| formula | symmetry | case | method | remark | result | experiment |
|---|---|---|---|---|---|---|
| trigonal AgAlS₂ | P3m1, No. 156 | -0.75% [0001] uniaxial strain | HSE06@PBE | - | calculated band gap 2.90 eV | unstrained AgAlS2 (I-42d): band gap 3.13 eV (single crystal, room-temperature gap) |
| trigonal SiGe | P3̄m1, No. 164 | +2.4% [0001] uniaxial strain | DFT (PBEsol) | - | θ_D from the mean sound velocity 434.5 K | - |
| PdTe2 | P-3m1 | - | WC | - | product of resistivity and electron mean free path in the ab plane 12.05 10⁻¹⁶ Ω m²; ρλ along the c-axis 13.12 10⁻¹⁶ Ω m² | - |
| Ti2C | R-3m | - | DFT (PBEsol) | - | calculated density 4.645 g/cm3; mean nearest-neighbour (NN) spacing 2.095 angstrom; a 3.053 angstrom; c 14.31 angstrom; mean distance between the titanium site and the 3 closest atoms 2.095 angstrom | - |
| tetragonal MgZnTe₂ | P4̄m2, No. 115 | ε_biax = -1.5% in the (001) plane | HSE06 hybrid DFT | - | calculated band gap 2.53 eV | - |
| cubic Cu₃OI | Pm3̄m, No. 221 | - | DFT (PBEsol) | - | calculated band gap 0.00 eV | - |
| c-BAs | - | ε_biax = +3% in the (001) plane | PBE+D4 | - | calculated minimum direct energy gap 2.825 eV | unstrained BAs (F-43m): smallest direct gap 4.12 eV (298 K, ellipsometry) |
| B3 ZnO | - | ε_biax = -1% in the (001) plane | GW (G0W0 from PBE) | - | calculated band gap 1.80 eV | unstrained ZnO (zinc blende, F-43m): band gap 3.27 eV |
| trigonal ScAlN₂ | P3m1, No. 156 | ε_biax = +1.6% in the (0001) plane | DFT (PBEsol) | - | shear sound speed (polycrystalline) 3.927 km/s; θ_D from the mean sound velocity 568.9 K | - |
| fluorite-type PtSn₂ | Fm3̄m, No. 225 | - | r2SCAN meta-GGA | - | electrical resistivity at 300 K 11.7 μΩ·cm | - |
| baddeleyite (ZrO₂) | - | under 12 GPa | DFT (PBEsol) | without LO-TO splitting | highest Γ-point phonon frequency 745 cm^-1 | ZrO2 (monoclinic, P21/c) at ambient pressure: highest zone-centre phonon 753 cm⁻¹ (powder, Raman spectroscopy) |
| tetragonal NaMgAs | P4/nmm, No. 129 | ε_biax = +1% in the (001) plane | DFT-LDA | - | reciprocal of the direction-averaged inverse hole effective mass 0.254 m_e; strain energy 0.971 meV/atom; average in-plane stress (σ_xx + σ_yy)/2 (tensile > 0) 0.735 GPa | - |